DFT results

compound, symmetry, method, static dielectric constant ε0, lab value
monoclinic gadolinium molybdenum oxide (Gd₂MoO₆), C2/c, "r2SCAN+U, with HSE06's ε∞", 18.0, -
monoclinic aluminum tantalum oxide (AlTa₂O₆), P2₁/c, r2SCANh, 23.1, -
triclinic Hf₇SiO₁₆, P1, PBE0, 18.5, -
huntite-type GdGa₃(BO₃)₄, -, "r2SCAN, with HSE06's ε∞", 16.5, -
chalcopyrite CuGaS₂, I4̄2d, HSEsol, 8.7, "static permittivity 8.5 (5 K, analysis of the exciton absorption edge)"
monoclinic calcium tungsten oxide (Ca₃WO₆), P2₁/c, r2SCANh, 23.4, "static permittivity 15.3 (polycrystal, microwave dielectric measurement)"
Dion–Jacobson layered perovskite CsBa₂Ta₃O₁₀, -, r2SCANh, 26.7, -
K2NiF4-type Ba₂ZrO₄, -, r²SCAN, 35.6, -
rhombohedral potassium lutetium oxide (KLuO₂), R3̄m, HSE, 13.2, -
MgCd2S3, Cmc21, HSE, 7.8, -
orthorhombic calcium magnesium oxide (Ca₃MgO₄), Cmmm, r2SCAN0, 16.5, "Ca3MgO4 (alloy, Fm-3m): static permittivity 10 (film, 15 nm, capacitance-voltage)"
monoclinic Al₂Ge₂O₇, C2/c, HSE, 7.2, -
rutile MgF₂, P4₂/mnm, r²SCAN, 5.1, static permittivity 5 (bulk value)
SrIn2Se4, Fddd, r2SCANh, 10.4, -
Dy2MgTiO6, P21/c, PBE0, 23.2, "static permittivity 23 (ceramic, at 10 GHz)"
triclinic tin tungsten oxide (Sn₃WO₆), P1, r²SCAN, 8.6, -